Computed values

Compound  Space group  System  Method  Result  experiment
spinel zinc gallate  -  -  DFT-PBEsol  unit-cell edge length a 8.340 angstrom  a = 8.338 Å (Rietveld refinement of powder diffraction)
RhPt  R-3m  -  DFT-PBEsol  unit-cell edge length a 2.725 angstrom; c lattice constant 13.31 angstrom  -
InBNP  P3m1  -  DFT-PBEsol  unit-cell edge length a 3.340 angstrom; c lattice constant 5.678 angstrom; density ρ 5.166 g/cm³; mean nearest-neighbour distance 1.815 angstrom; average distance between P and its 3 nearest neighbours 2.056 angstrom  -
BeZnO2  P3m1  -  DFT-PBE  unit-cell edge length a 2.981 angstrom; c lattice constant 15.00 angstrom  -
Bi2Te3  -  sheet  DFT (r2SCAN)  unit-cell edge length a 4.405 angstrom; out-of-plane distance between the outermost atoms 7.538 angstrom  -
SiO2  P1  Ga substituting for Si (site 2 of 4), 1 in 8  DFT-PBEsol  unit-cell edge length a 4.973 angstrom; lattice parameter b 7.115 angstrom; c lattice constant 7.258 angstrom; avg. dopant–NN distance (4 neighbors) 1.818 angstrom; volume change per atom 1.858 %  -
delafossite CuYO2  R-3m  -  DFT-PBEsol  unit-cell edge length a 3.512 angstrom; c lattice constant 16.91 angstrom  a = 3.533, c = 17.136 Å (delafossite)
BaZrO3  I4/mcm  N substituting for O (site 2 of 2), 16.7% N  DFT-PBEsol  unit-cell edge length a 5.980 angstrom; c lattice constant 8.362 angstrom; avg. dopant–NN distance (2 neighbors) 2.173 angstrom; volume change per atom 2.128 %  -
PbGeCl6  P312  -  PBE+D3(BJ)  unit-cell edge length a 6.828 angstrom; c lattice constant 6.010 angstrom; density ρ 3.370 g/cm³; mean nearest-neighbour distance 2.402 angstrom; average distance between Ge and its 6 nearest neighbours 2.332 angstrom  -
In2Ga3AlN6  Cm  -  DFT-PBEsol  unit-cell edge length a 12.16 angstrom; lattice parameter b 3.271 angstrom; c lattice constant 7.781 angstrom; density ρ 6.109 g/cm³; mean nearest-neighbour distance 1.959 angstrom; angle between the a and c axes of the conventional cell 105.0 °  -
ordered Zr0.75Ti0.25N  P4/mmm  point defect Cl_{N} (next to 1 Ti and 5 Zr), substitution level 1/16  DFT (r2SCAN)  unit-cell edge length a 3.240 angstrom; c lattice constant 9.092 angstrom; avg. dopant–NN distance (6 neighbors) 2.502 angstrom; volume change per atom 3.385 %  -
ZrCr3Al2C2  P3m1  vanadium-for-chromium substitution (site 1 of 3), substitution level 1/12  DFT-PBEsol  unit-cell edge length a 2.936 angstrom; c lattice constant 13.15 angstrom; avg. dopant–NN distance (3 neighbors) 1.982 angstrom; volume change per atom 0.701 %  -